We ran DFT (r2SCAN) on Ga2PdSr (10-10) in R-3m (slab thickness = 9.9 Å) and found that its work function Φ is 3.2 eV.
When Zr2Cu2SiGeAs2 in P-4m2 is calculated with PET-OMat-S (machine-learned potential), the enthalpy of mixing ΔH_mix from the P4/nmm end members ZrCuGeAs and ZrCuSiAs is 5.092 meV atom⁻¹.
We ran HSE12s on Au6ScZr2 (100) in C2/m (slab thickness = 6.5 Å) (remark: doubtful: it includes the strain energy of another functional's geometry) and found that its γ_surf is 1.9 J m⁻².
When AgAsCu2S4 in C2 is calculated with DFT (r2SCAN), the computed band-gap energy is 0.2 eV.
We ran vdW-DF2 on a Nb dopant on an In site (site 2 of 2) in monoclinic InO4V in C2/m (substituted fraction x = 1/4) and found that its M_tot per cell is 2 μ_B and its highest spin moment of any atom is 0.635 μ_B.
When PPd4Sb3Sr2 in P-4m2 is calculated with DFT-PBEsol, the DOS within ~0.4 eV of E_F is 0.478 states/eV per atom.
When Se substituting for Te in Sc6IrTe2 in P31m (1 in 12) is calculated with PET-OMat-S (machine-learned potential), the energy of substitution is -0.3 eV.
When the (001) surface of Li2Cu2TiS4 in I-42m (5.6 Å film) is calculated with DFT (r2SCAN), the E_vac − E_VBM is 3.9 eV.
We ran DFT (r2SCAN) on PbSnTe2 in R3m and found that its formation energy per atom is -0.3 eV/atom.
We ran DD-RSH-CAM on a neutral Tl-site vacancy (4-fold site) in AsCuO4Tl2 in P2_1 (32-atom supercell) and found that its computed E_gap (HOMO-LUMO) is 1.994 eV, its M_tot per cell is 1 μ_B and its highest spin moment of any atom is 0.676 μ_B.
We ran PBEsol+D3(BJ) on RbO4Br in Pnma (remark: doubtful: it includes the strain energy of another functional's geometry) and found that its formation energy per atom is -0.6 eV/atom.
When an Ag dopant on a Mg site in spinel GeMg2O4 (substituted fraction x = 1/16) is calculated with DFT (r2SCAN), the M_tot per cell is 1 μ_B and the highest spin moment of any atom is 0.443 μ_B.
We ran DFT-PBEsol on Al2InIr2NiTi3 (010) in Amm2 (slab thickness = 6.2 Å) and found that its γ_surf is 2.8 J m⁻².
We ran DFT-PBEsol on TbIr2Si2 in P4/nmm and found that its atomic volume is 16 Å³/atom. In experiments on TbIr2Si2 (I4/mmm), the volume is 16.22 Å³/atom (diffraction).
When AuIrSr4 (101) in P4/mmm (slab thickness = 8.5 Å) is calculated with DFT (LDA), the computed band-gap energy is 0.0 eV.
When B2Ba2CdO6 (100) in C2/m (slab thickness = 12.7 Å) is calculated with r²SCAN+D3(BJ)+SOC, the E_vac − E_CBM is 1.1 eV.